{"compound": "HfNZr", "space_group": "Cmmm", "system": "-1.6% equibiaxial strain in (100)", "method": "GGA-PBEsol", "mean atomic volume [Å^3/atom]": 15.0}
{"compound": "Bi2FeO6Sc", "space_group": "R3", "method": "SevenNet-l3i5 (machine-learned potential)", "mean atomic volume [Å^3/atom]": 13.4}
{"compound": "MoN2Nb", "space_group": "Pmm2", "system": "-2.4% equibiaxial strain in (001)", "method": "GGA-PBE", "mean atomic volume [Å^3/atom]": 10.2}
{"compound": "Ag2AlBZrO6", "space_group": "R3m", "method": "GGA-PBE", "mean atomic volume [Å^3/atom]": 13.4}
{"compound": "AlAs4GaIn4Sb2", "space_group": "P3m1", "system": "-0.8% strain applied along the [1-100] axis", "method": "GGA-PBEsol", "mean atomic volume [Å^3/atom]": 28.4}
{"compound": "BrKO3", "space_group": "R3m", "method": "GGA-PBE", "mean atomic volume [Å^3/atom]": 18.5, "experiment": "volume = 16.95 Å³/atom (diffraction)"}
{"compound": "BN", "space_group": "P-6m2", "method": "MACE-MPA-0 (machine-learned potential)", "mean atomic volume [Å^3/atom]": 5.8, "experiment": "BN (F-43m): volume = 5.91 Å³/atom (diffraction)"}
{"compound": "ordered Ga0.2Al0.8P0.8As0.2", "space_group": "R3m", "method": "r²SCAN", "mean atomic volume [Å^3/atom]": 20.9}
{"compound": "HgInPt", "space_group": "P3m1", "system": "-1.2% equibiaxial strain in (0001)", "method": "r²SCAN", "mean atomic volume [Å^3/atom]": 22.0}
{"compound": "ordered Sn0.125Si0.375Ge0.5", "space_group": "Amm2", "system": "-3% equibiaxial strain in (001)", "method": "MS2", "mean atomic volume [Å^3/atom]": 22.1}
{"compound": "C2NbSi", "space_group": "P63mc", "system": "at p = 10 GPa", "method": "GGA-PBEsol", "mean atomic volume [Å^3/atom]": 11.6}
{"compound": "ordered GaTe0.5Se0.5", "space_group": "R-3m", "system": "-1% equibiaxial strain in (11-20)", "method": "GGA-PBEsol", "mean atomic volume [Å^3/atom]": 22.0}
{"compound": "CGa2O", "space_group": "P-6m2", "method": "GGA-PBEsol", "mean atomic volume [Å^3/atom]": 11.6}
{"compound": "ordered Ta0.5Nb0.5C", "space_group": "R-3m", "system": "+2.25% strain applied along the [0001] axis", "method": "MACE-MPA-0 (machine-learned potential)", "mean atomic volume [Å^3/atom]": 11.4}
{"compound": "HfS6SnZr", "space_group": "P3m1", "system": "-2% equibiaxial strain in (0001)", "method": "PET-OMAD-S+D3(BJ) (machine-learned potential)", "mean atomic volume [Å^3/atom]": 20.0}
{"compound": "F2HfO2Sr", "space_group": "R3m", "method": "WC", "mean atomic volume [Å^3/atom]": 13.1}